Ru2PtCoAl in I4mm by PBEsol → atomic volume 13 Å3/atom
Mg2TlCd in F-43m by PET-MAD-S 1.6 (machine-learned potential) (remark: without LO-TO splitting) → ω_max(Γ) 187 1/cm
AlInGa2S6 in R3 by GLLB-SC → calculated lowest direct bandgap 2.299 eV
cubic SrRuO3 by CHGNet 0.3.0 (machine-learned potential) → atomic volume 13 Å3/atom; vs lab value: SrRuO3 (Pnma): volume 12.08 Å³/atom (diffraction)
FeCoB2 in Pmn21, -0.75% isotropic strain within the (001) plane by PBE → calculated E_gap 0.0 eV
Bi2IrMnO6 in P4mm by MACE-MPA-0 (machine-learned potential) (remark: doubtful: it relaxed to a cell whose proportions differ from the given one's by over 8%) → atomic volume 14 Å3/atom
TiMoCu4 in F-43m by PET-OMat-S (machine-learned potential) (remark: without LO-TO splitting) → ω_max(Γ) 356 1/cm
TiV2NbSi8 in Pmm2, -2% isotropic strain within the (001) plane by PBE → atomic volume 14 Å3/atom
PtCo3Ge2Si2 in Pm, uniaxial [001] strain of -2% by r2SCAN → atomic volume 13 Å3/atom
ErFeNiSi2 in I-4m2 by PBE → calculated E_gap 0.0 eV
Sr3GaNbO7 in I4mm by MACE-MPA-0 (machine-learned potential) → elastic modulus C44 52.98 GPa
Ge2BiScO5 in P3m1 by rev-vdW-DF2 → ΔHf -1.7 eV atom⁻¹